In the lab, BaRhGe3 (I4mm) shows a = 4.524, c = 10.274 Å. DFT (r2SCAN) gives BaRhGe₃ in #107 an a-axis length of 4.543 Å and a c of 10.288 Å.
RPBE//rev-vdW-DF2 predicts that SiI2OCH(CH2N(CH3)2)(CH3) adsorbed on Si-terminated NiSi2(111) (remark: the same calculation in rev-vdW-DF2 missed its lab check) has a formation energy (against CH4(g), NH3(g), H2O(g), SiH4(g), HI(g) and H2(g)) of 3.98 eV.
r²SCAN+rVV10 gives vacancy-compensated La-doped ZrO₂ (monoclinic, P21/c) with 6.25% La on cation sites and 1.56% vacancies on O sites (in-plane cell vectors of the polar phase's (111) plane scaled by +1% biaxial strain, own orientation of lowest energy, one special quasi-random Zr₃₀La₂O₆₃ cell) an average dynamical charge of La, Born (transverse) of 4.35 e, an average dynamical charge of Zr, Born (transverse) of 5.30 e and an average dynamical charge of O, Born (transverse) of -2.66 e.
scalar-relativistic MP2 predicts that an isolated pair of neutral Cl and Sn atoms (lowest electronic state found, relative to the separate atoms) (remark: not checked against measurements) has an E_int at R = 1.6 Å of 8.706 eV, an E_int at R = 1.8 Å of 0.828 eV, an E_int at R = 2 Å of -2.509 eV and an E_int at R = 2.2 Å of -3.695 eV.
HISS predicts that an interstitial Fe atom in 4H-carborundum (M_tot = 2 μ_B at q = 0, M_tot = 1 μ_B at q = -1) (remark: such barriers missed their lab check, and real ones can be far lower) has a Marcus barrier for electron capture in charge state 0 of 0.00 eV.
HSE06 on r²SCAN geometries gives an O atom (bonded to 3 In and 1 Ga at 1.92 to 2.35 Å) in amorphous oxide with a metal composition of In:Ga:Zn = 4:1:1 (defect-free quenched configuration #3) (remark: such values missed their lab check; a learned potential made the glass) a C_Q(¹⁷O) of -2.80 MHz.
RPBE//rev-vdW-DF2 predicts that the formation of TaNI₂* and HI* from TaNI₃* and H* on the nitrogen-terminated (101̄1) facet of ε-TaN (remark: this method puts whole depositions too far uphill) has a reaction energy relative to isolated adsorbed species, without coadsorbate interactions of 1.54 eV.
hybrid DFT (HSE06) gives a N vacancy in gallium(III) nitride (charge 0, spin 1/2, about Cs symmetry, nucleus: Ga with 3 N at 1.94 to 2.00 Å, 2.96 Å from the atom with the most spin) (remark: the isotropic part lacks core polarization) a ⁶⁹Ga principal hyperfine coupling constant (smallest in magnitude) of 624 MHz, a middle principal value of A(⁶⁹Ga) by magnitude of 625 MHz and a ⁶⁹Ga A-tensor eigenvalue of largest magnitude of 710 MHz.
DFT (r2SCAN) gives an interstitial Al in fluorinated silica glass (SiOF) containing 7% F (midgap Fermi level) (remark: not checked against measurements; the glass is a bond-switching model) a stable charge state q of 1 e.
RPBE gives the (321) twin boundary in C11b WSi2 (remark: not checked against measurements) a GB energy of 1.372 J/m2.
DFT (r2SCAN) gives a Zn atom (bonded to 5 O; 3.70 Å from the defect) at an O vacancy (charge +2; the missing O was bonded to 1 In and 2 Ga; nearest metals In at 2.0 Å, Ga at 2.7 Å, Ga at 3.0 Å, Ga at 3.2 Å and Ga at 3.7 Å) in amorphous InGaZnO₄ with a low mass density of 4.75 g cm⁻³ (remark: such values missed their lab check; a learned potential made the glass; includes a lasting rearrangement of the glass) a ⁶⁷Zn quadrupolar coupling constant C_Q of 36.5 MHz and an electric-field-gradient (EFG) asymmetry η of 0.26.
PBEsol on HSE06 geometries gives Ti replacing Hf in ordered Hf₀.₅Zr₀.₅O₂ in #7 (polar orthorhombic phase, Hf and Zr in alternate (001) planes, charge -2, spin 1, about C1 symmetry, nucleus: Zr with 7 O at 2.05 to 2.34 Å, 3.38 Å from the atom with the most spin) an integrated spin magnetization in the atom's Voronoi volume of 0.047 electrons.
r²SCAN with HSE06 band edges gives Mo on Ge's site in diamond-cubic Ge in Fd-3m (in the growth that favours it most, with chemical potentials relative to the elements of -0.43 eV for Mo and 0 eV for Ge) (remark: an unsure finite-size correction; not checked against measurements) a defect formation energy of the 0 charge state for EF at the valence band edge of 3.02 eV, a defect formation energy of the -1 charge state for EF at the valence band edge of 3.70 eV and a midgap formation energy of 3.02 eV.
DFT (r2SCAN) gives vacancy-compensated Ga-doped Hf₀.₅Zr₀.₅O₂ (monoclinic, P21/c) with 12.5% Ga on cation sites and 3.12% vacancies on O sites (in-plane cell vectors of the polar phase's (001) plane scaled by -2% biaxial strain, own orientation of lowest energy, one special quasi-random Hf₁₄Zr₁₄Ga₄O₆₂ cell) (remark: not checked against measurements) a ⟨ε^S⟩, static relative permittivity of 17.6, a static permittivity normal to the film at fixed strain, with its long axis along the film's normal and its twofold axis in the film's plane of 15.8, an average ion-clamped dielectric constant ε∞ of 4.60, an ε_min^S (static, smallest principal value) of 15.4, an intermediate principal clamped static permittivity ε^S of 18.4 and an ε_max^S (static, largest principal value) of 19.0.
ωB97M(2)//PBE0-D3(BJ) predicts that the gas-phase reaction GaEt3 → GaHEt2 + C2H4 (remark: the same calculation in ωB97M-V missed its lab check) has an enthalpy of activation, ΔH‡, at T = 298 K for one step of 142.3 kJ mol⁻¹.
ωB97M-V/SMD//B3LYP-D4 gives the aqueous cleavage of the Si-H bond of SiH(SiH3)2-H (a cluster model of silicon) by water (no further explicit waters, etchant at 1 mol/L, direct path with no adduct) (remark: this method missed its lab check) a G_rel of the reactant complex (RC) at 25 °C, with the infinitely separated reactants set to zero of 10.6 kJ mol⁻¹, a transition-state Gibbs energy with respect to the separated reactants at 25 °C (Si-O bond forming, Si-H bond breaking, hydrogen transfer) of 179.6 kJ mol⁻¹ and a ΔG(separated reactants → product complex) at 25 °C of -29.2 kJ mol⁻¹.